1. ordered SiNI0.5Br0.5 (space group Pc): r²SCAN+rVV10 magnetization M 0.00 μB per atom
2. CsSiBr3 (space group P21/m): HSE theoretical minimum vertical gap between the valence and conduction bands 4.01 eV
3. K2ZnSn (space group Cmcm), carriers: electrons: a thermal average over PBEsol's bands (fitted to HSE06's) electron effective mass for conductivity calculations 0.70 mₑ
4. Li2RhAs (space group F-43m): GGA-PBE formation enthalpy -0.55 eV/atom
5. lithium aluminum tetrabromide (LiAlBr4) (space group Cmcm): rev-vdW-DF2 ΔE vs. competing phases 20 meV atom⁻¹
6. Lu2PtZn (space group Fm-3m): r²SCAN ρ(300 K) for 8 nm × 8 nm wire from r2SCAN 33.8 micro-ohm cm
7. TeSe (space group P2): optB86b-vdW volume per atom 29.5 Å^3/atom
8. Sc7P3 (space group P63mc): GGA-PBEsol volume per atom 19.0 Å^3/atom
9. LaNiAs (space group P-6m2): r²SCAN ρ(300 K) for 8 nm × 8 nm wire from r2SCAN 85.2 micro-ohm cm
10. DyPdSn (space group Pnma): r²SCAN formation enthalpy -0.98 eV/atom
11. SrBi3 (space group Pm-3m): r²SCAN solar absorption efficiency of a flat surface 23 %, plasmonic quality factor −ε1/ε2 at 633 nm 1.30, R at 633 nm 78 %, daylight transmittance at a film thickness of 10 nm 24 %
12. niobium(V) oxynitride (NbON) (space group Pmmn): HSE theoretical bandgap energy 1.95 eV [expt.: NbON (P21/c): optical gap 2.1 eV (at an unstated temperature, on a film)]
13. CuAu-type NaBi: r²SCAN+rVV10 magnetization M 0.00 μB per atom
14. GeIBr (space group Pmmn): rev-vdW-DF2 theoretical density 4.70 g/cm³
15. Y2Mg3Pd (space group P4/mmm): GGA-PBEsol theoretical density 4.19 g/cm³, D(EF) 0.56 per eV per atom
16. AgMoO2(AsO4) (space group P212121): r²SCAN with independent particles and HSE06's gap, at long wavelengths Δn(ω→0) in the IPA 0.108, independent-particle refractive index in the long-wavelength limit 2.09